First-principles data

CHf$_3$N$_2$ (Immm)
functional: PET-MAD-S 1.6 (machine-learned potential)
formation energy per atom: -1.7 eV/atom

GaAl3O6 (R3), neutral Al vacancy (site 1 of 3), 40-atom cell
functional: DFT (PBE)
mean radial shift ⟨Δr⟩ of the defect's first neighbours (negative if inward): 0.166 Å
max. displacement of host atoms: 0.198 Å

CMo$_3$P$_2$ (10-10) surface (R32), 6.2 Å film
functional: DFT (r2SCAN)
work function Φ: 4.4 eV

rh-In$_2$O$_3$ (0001) surface, 12.1 Å film
functional: revPBE+D3(BJ)
VBM depth below vacuum: 6.2 eV
observed: In2O3 (Ia-3): ionisation energy 8.15 eV

HfMgO$_7$Si$_2$ (C2), substitutional Cu impurity at the Mg site (Cu$_\text{Mg}$), 1 in 4
functional: hybrid DFT (HSE06)
remark: doubtful
theoretical maximum gap around the Fermi energy: 3.861 eV

CN$_3$Ta$_2$W$_2$ (P3m1), substitutional Se impurity at the N site (Se$_\text{N}$) (next to 6 W), 1 in 12
functional: DFT (PBEsol)
DOS within ~0.4 eV of E$_F$: 0.278 states/eV per atom

chalcopyrite AlCuS$_2$ (I-42d)
functional: SCAN
remark: doubtful: it includes the strain energy of another functional's geometry
formation energy per atom: -1.0 eV/atom

Cs3KF4 (Pm-3m)
functional: DFT (PBEsol)
remark: doubtful: the cell and its end members may not have kept one structure
enthalpy of mixing ΔH$_{mix}$ from the Fm-3m end members CsF and KF: 32.75 meV atom⁻¹

GaAl2N3 (Cmc21), neutral N vacancy (next to 4 Al), 24-atom cell, from the pure elements
functional: DFT-LDA
remark: doubtful: it includes the strain energy of another functional's geometry
defect formation energy: 6.3 eV

ordered PbGeSe$_{1.5}$Te$_{1.5}$ (Cm)
functional: DFT (PBEsol)
theoretical electronic band gap: 0.0 eV

ThCr2Si2-type BaP$_2$Zn$_2$ (100) surface, 4.0 Å film
functional: AM05
remark: doubtful: it includes the strain energy of another functional's geometry
surface formation energy: 0.8 J m-2

Hf2ZrTi2N5 (C2/m), neutral N vacancy (next to 2 Hf, 2 Ti and 2 Zr), 30-atom cell, from the pure elements
functional: DFT (r2SCAN)
defect formation energy: 3.4 eV

TaW (010) surface (Cmmm), 6.9 Å film
functional: WC
remark: doubtful: it includes the strain energy of another functional's geometry
surface formation energy: 3.1 J m-2

AlB$_2$P$_3$ (Cmc2$_1$), substitutional Hg impurity at the Al site (Hg$_\text{Al}$), 1 in 12
functional: hybrid DFT (HSE06)
theoretical maximum gap around the Fermi energy: 1.337 eV
theoretical occupied-unoccupied gap: 0.000 eV
largest local spin magnetic moment μ$_{spin}$: 0.075 μB

AlNi (R-3m), under +1.6% of biaxial strain in the (0001) plane ({111} on the underlying cubic axes)
functional: rev-vdW-DF2
DOS within ~0.4 eV of E$_F$: 0.502 states/eV per atom

As$_5$In$_6$P (P1), neutral vacancy on the In sublattice (V$_\text{In}$) (site 6 of 6), 24-atom cell, from the pure elements
functional: DFT (r2SCAN)
defect formation energy: 4.0 eV

AlInMgS$_4$ (Imma)
functional: PET-OMAD-S (machine-learned potential)
mean atomic volume: 20 Å³/atom

CoGe$_2$Pt$_3$Si$_2$ (Pm), neutral antisite Co on the Si sublattice (Co$_\text{Si}$) (6-fold site), 32-atom cell
functional: DFT (PBEsol)
mean radial shift ⟨Δr⟩ of the defect's first neighbours (negative if inward): 0.075 Å
max. displacement of host atoms: 0.205 Å

CNZr$_3$ (R32), neutral Zr interstitial (Zr$_\text{i}$), 30-atom cell
functional: DFT (PBEsol)
DOS within ~0.4 eV of E$_F$: 0.540 states/eV per atom

Co8As3P (Pm)
functional: PET-OMat-S (machine-learned potential)
formation energy per atom: -0.2 eV/atom

zinc-blende InP (F-43m), (110) surface, 8.3 Å film
functional: HSE06@PBE
theoretical electronic band gap: 1.9 eV
observed: bulk InP (cubic (-43m), F-43m): band gap 1.35 eV

ordered Si$_{0.75}$Ge$_{0.25}$O$_2$ (C2)
functional: DFT (r2SCAN)
theoretical electronic band gap: 5.3 eV

ordered Hf$_{0.5}$Zr$_{0.5}$S$_2$ (C2/m), ultrathin sheet, 2 layers
functional: PBE+D3(BJ)
mean nearest-neighbour (NN) spacing: 2.545 Å
thickness t measured between outermost atomic centres: 8.687 Å
mean interlayer distance: 5.767 Å

ordered MgS$_{0.25}$Se$_{0.75}$ (11-20) surface (P-6m2), 8.9 Å film
functional: DFT-LDA
remark: doubtful: it includes the strain energy of another functional's geometry
surface formation energy: 0.5 J m-2

chalcopyrite MgN$_2$Si (110) surface, 9.8 Å film
functional: HSE06@PBE
theoretical lowest direct bandgap: 4.057 eV
observed: MgN2Si (Pna21): smallest direct gap 6.35 eV (film, optical transmittance)

SnGeSb2 (R3m)
functional: DFT (PBEsol)
mean atomic volume: 31 Å³/atom

InO$_3$V (001) surface (Pnma), 7.8 Å film
functional: DFT (PBEsol)
work function Φ: 4.0 eV

2H-Si$_{0.5}$Ge$_{0.5}$, substitutional Bi impurity at the Ge site (Bi$_\text{Ge}$), 1 in 18
functional: mBJ
theoretical maximum gap around the Fermi energy: 0.694 eV
theoretical occupied-unoccupied gap: 0.000 eV
observed: Si0.5Ge0.5 (alloy, amorphous): optical gap 1.43 eV (film, hydrogenated a-Si,Ge:H, about 50 at.% Ge, magnetron sputtered, Tauc plot)

ordered AgCuZn$_{0.75}$Cd$_{0.25}$ (Pmm2)
functional: DFT (PBEsol)
mean atomic volume: 16 Å³/atom

wurtzite-derived GeMgN$_2$ (100) surface, 8.3 Å film
functional: HSE03
theoretical lowest direct bandgap: 2.329 eV
observed: GeMgN2 (Pna21): band gap 4.28 eV (film, optical transmittance)

ordered YTa$_{0.5}$Nb$_{0.5}$O$_4$ (C2)
functional: DFT (r2SCAN)
mean atomic volume: 12 Å³/atom

ordered Sn$_{0.5}$Ge$_{0.5}$Se (Pmc2$_1$), ultrathin sheet, 1 layer
functional: rev-vdW-DF2
remark: doubtful
VBM depth below vacuum: 4.9 eV